formula & symmetry & method & cell volume per atom [Å³ per atom] & experiment \\
\hline
Ca₂Cu₃AlGa₄ & #115 & r2SCAN meta-GGA & 17.8 & - \\
zinc-blende ZnSe & F-43m & GGA-PBEsol & 22.3 & volume = 22.55 Å³/atom (diffraction) \\